With r2SCAN+D3(BJ), we obtain for MgO (Fm-3m) (+2.4% biaxial strain in the (001) plane, other dimensions held) a calculated E_gap of 5.37 eV. As measured, unstrained MgO (rock salt, Fm-3m) has a band gap of 7.83 eV.